According to HSE12s, rhombohedral intermetallic V₂IrCo [R3̄m] (remark: not the ground state) has a net magnetization of 0.9 μB per atom.
According to r2SCAN meta-GGA, C6H11NO2 [Pna21] has a calculated direct band gap of 5.306 eV.
At the PBEsol+SOC level, cubic intermetallic YAl₂ [Fd3̄m] shows a density of electronic states g(E) within roughly 0.2 eV on either side of the Fermi level of 0.642 states/eV per atom.
At the PET-OMAD-S (machine-learned potential) level, monoclinic thallium yttrium bismuth sulfide Tl₂YBiS₄ [P2/m] shows a frequency of the lowest Γ-point optical mode (negative values denote imaginary frequencies) of 34.61 cm^-1.
According to DFT (PBEsol), orthorhombic intermetallic Pt₃Fe₂Co [Pmm2] has a heat of formation of -0.1 eV/atom.
At the TM level, tetragonal intermetallic Mo₄V [I4/m] shows a density of electronic states g(E) within roughly 0.2 eV on either side of the Fermi level of 0.513 states/eV per atom.
According to r2SCAN meta-GGA, tetragonal platinum copper phosphide Pt₅CuP [P4/mmm] (+1.5% biaxial strain in the (001) plane) has a volume of 15 Å3/atom.
At the RPA@r²SCAN level, tetragonal strontium magnesium titanium nitride SrMgTi₂N₄ [P4mm] shows a heat of formation of -1.2 eV/atom.
At the r²SCAN+rVV10 level, hexagonal GeSe [P6₃/mmc] (at 2 GPa) shows a volume of 22 Å3/atom. In the lab, GeSe (Pnma) at ambient pressure shows a volume of 22.91 Å³/atom (diffraction).
According to r2SCAN meta-GGA, monoclinic hafnium zirconium carbide HfZr₅C₆ [C2/m] (+0.75% biaxial strain in the (100) plane) has a maximum first-shell bond length around carbon of 2.372 Å and a strain perpendicular to the (100) plane of -0.391 %.
According to MACE-MPA-0+D3(BJ) (machine-learned potential), C2H7ClN4O4Te [P-1] has a frequency of the lowest Γ-point optical mode (negative values denote imaginary frequencies) of 37.80 cm^-1.
According to SevenNet-0 (machine-learned potential), rhombohedral Y₄Ge₂SeS [R3m] (remark: without LO-TO splitting) has a highest optical phonon frequency at Γ of 219 cm^-1.
According to DFT (PBEsol), ZrSn3S4Te4 [C2] has a Zr-site bond length averaged over the 4 nearest neighbours of 2.513 Å.
According to r²SCAN+rVV10, cubic nickel gold sulfide Ni₃AuS [Pm3̄m] has a volume of 14 Å3/atom.
At the HSE06 hybrid DFT level, monoclinic cesium mercury telluride Cs₂Hg₂Te₃ [C2/m] shows a calculated electronic band gap of 0.9 eV.
At the r2SCAN meta-GGA level, monoclinic Al₄Ga₂P₃As₃ [Pm] (-1.5% biaxial strain in the (001) plane) shows a maximum first-shell bond length around aluminum of 2.451 Å and a strain perpendicular to the (001) plane of 0.714 %.
According to MACE-MPA-0 (machine-learned potential), Ta3Cu4 [I4/mmm] has a volume of 15 Å3/atom.
According to HSE06 hybrid DFT, NbCo2 [P63/mmc] (-1.6% biaxial strain in the (0001) plane) (remark: doubtful) has a net magnetization of 1.4 μB per atom.
According to r2SCAN meta-GGA, TaNb6 [I4/mmm] (+2.4% biaxial strain in the (001) plane, other dimensions held) has a mean nearest-neighbour distance of 2.904 Å, a d_min(Ta–first shell) of 2.909 Å and a maximum first-shell bond length around tantalum of 2.909 Å.
According to HSE12, orthorhombic Sr₂ZnPBi [Cmc2₁] (at 2 GPa) has a calculated direct band gap of 0.564 eV.
At the HSE06 hybrid DFT level, tetragonal tin zinc telluride Sn₄ZnTe₅ [I4] shows a calculated electronic band gap of 0.0 eV.
According to r²SCAN-L, rhombohedral palladium lead iodide PdPbI₆ [R3̄m] (+0.75% biaxial strain in the (0001) plane) (remark: doubtful: the average over energy may be far from the value at the Fermi level itself, and can even change the other way) has a density of electronic states g(E) within roughly 0.2 eV on either side of the Fermi level of 0.504 states/eV per atom.
According to HISS, TiRhCoPb [F-43m] (remark: not the ground state; without LO-TO splitting) has a highest optical phonon frequency at Γ of 218 cm^-1.
According to HSE06 hybrid DFT, trigonal Zn₅Cd₃S₄Se₄ [P3m1] (at 6 GPa) has a volume of 22 Å3/atom.
According to DFT (PBEsol), FeRhCu2 [P4/mmm] has a frequency of the lowest Γ-point optical mode (negative values denote imaginary frequencies) of 161.7 cm^-1.
According to PET-OMat-S+D3(BJ) (machine-learned potential), hexagonal molybdenum sulfide MoS₂ [P6̄m2] (+3% biaxial strain in the (0001) plane, other dimensions held) has an E_strain of 25.37 meV atom⁻¹ and an average in-plane stress (σxx + σyy)/2 (tensile > 0) of 7.188 GPa.
At the HSE06 hybrid DFT level, tetragonal beryllium ruthenium silicide BeRuSi [I4mm] shows a conduction-band effective mass of 0.63 m_e.
At the HSE06 hybrid DFT level, rhombohedral calcium magnesium telluride Ca₄MgTe₅ [R3̄m] (at 3 GPa) shows a volume of 29 Å3/atom.
At the MGGAC level, monoclinic magnesium hafnium zirconium nitride Mg₂HfZrN₄ [P2/m] (+1% biaxial strain in the (001) plane) (remark: doubtful) shows a conduction-band effective mass of 0.39 m_e.
At the r²SCAN+D3(BJ) level, orthorhombic C₈H₆I₂N₂ [Pca2₁] shows a calculated direct band gap of 2.671 eV.
According to DFT (PBEsol), Mg2La2Sb2As [I4/mmm] has an elastic stiffness coefficient c33 of 113.9 GPa, an elastic stiffness coefficient c44 of 21.10 GPa, a Poisson's ratio from the Hill-averaged bulk and shear moduli of 0.251, a speed of sound (longitudinal, polycrystalline) of 4.228 km s⁻¹, a shear sound speed (polycrystalline) of 2.439 km s⁻¹ and a θD from elastic constants of 265.3 K.
At the DFT (PBEsol) level, tetragonal lutetium nickel carbide LuNiC₂ [P4/nmm] shows an elastic stiffness coefficient c33 of 410.2 GPa, an elastic stiffness coefficient c44 of 82.60 GPa, a Poisson's ratio from the Hill-averaged bulk and shear moduli of 0.270, a speed of sound (longitudinal, polycrystalline) of 5.797 km s⁻¹, a shear sound speed (polycrystalline) of 3.253 km s⁻¹ and a θD from elastic constants of 490.1 K. When LuNiC2 (monoclinic CDW superstructure, Cm) is measured, the Debye temperature is 500 K (single crystal, calorimetric, low temperature specific heat).